Computed values

When Hf2CeSrO7 (space group Imma) is calculated with DFT (r2SCAN), the volume is 13.7 Å³ per atom.
When Y3N2Cl (space group P6_3/mmc) is calculated with DFT (r2SCAN), the volume is 17.0 Å³ per atom.
We ran hybrid DFT (HSE06) on GaIr2Ta2As (space group I-42d) and found that its volume is 17.8 Å³ per atom.
We ran r2SCAN+rVV10 on (NO)(PF6) (space group Cc) and found that its volume is 11.4 Å³ per atom.
When Ni(BrO3)2 (space group P21) is calculated with r2SCAN+U, the volume is 14.1 Å³ per atom.
We ran DFT (r2SCAN) on VGaO4 (space group P-1) and found that its volume is 9.8 Å³ per atom.
We ran r2SCAN+D3 on PtRhTe3 (space group P63mc) and found that its volume is 22.7 Å³ per atom.
When AlAsO4 (space group I4_1md) is calculated with DFT (r2SCAN), the volume is 9.0 Å³ per atom. In experiments on AlAsO4 (P3121), the volume is 13.63 Å³/atom (293 K, diffraction).
When ZnGa2SnN4 (space group I-4) is calculated with hybrid DFT (HSE06), the volume is 12.3 Å³ per atom.
When Nb4ScC4N (space group I4/mmm) is calculated with DFT (r2SCAN), the volume is 11.3 Å³ per atom.
When N2H8BiTeF3 (space group P3m1) is calculated with optB86b-vdW, the volume is 13.1 Å³ per atom.
When full-Heusler TiFe2Si is calculated with DFT (r2SCAN), the volume is 11.2 Å³ per atom.
We ran r2SCAN0 on rutile HfO2 (space group P4_2/mnm) and found that its volume is 12.4 Å³ per atom. Measurements on HfO2 (P21/c) find a volume of 11.53 Å³/atom (diffraction).
We ran DFT (r2SCAN) on Lu2O3 (space group R-3c) and found that its volume is 13.6 Å³ per atom. When Lu2O3 (I213) is measured, the volume is 14.02 Å³/atom (diffraction).
When PdNi7 (space group P4/mmm) is calculated with DFT (r2SCAN), the volume is 11.1 Å³ per atom.
When Tc7H (space group R-3) is calculated with DFT (r2SCAN), the volume is 12.7 Å³ per atom.
When Cu3NiSr4 (space group P-6m2) is calculated with DFT (r2SCAN), the volume is 30.6 Å³ per atom.
We ran DFT (r2SCAN) on ordered Sc0.1Al0.9N (space group P3m1) and found that its volume is 10.6 Å³ per atom.
When orthorhombic GeS (space group Pnma) is calculated with r2SCAN+D4, the volume is 21.0 Å³ per atom. When it is measured, the volume is 20.54 Å³/atom (diffraction).
We ran DFT (r2SCAN) on Ti4CP3 (space group P-3m1) and found that its volume is 14.0 Å³ per atom.
We ran r2SCAN+rVV10 on Cs2GeSbOS3I (space group P2_1) and found that its volume is 31.4 Å³ per atom.
When Sc8O (space group P-3m1) is calculated with DFT (r2SCAN), the volume is 21.8 Å³ per atom.
When BaMn2OTe2 (space group Imm2) is calculated with DFT (r2SCAN), the volume is 28.1 Å³ per atom.
We ran r2SCAN+rVV10 on rock-salt PbPo and found that its volume is 36.2 Å³ per atom. In experiments on it, the volume is 35.77 Å³/atom (diffraction).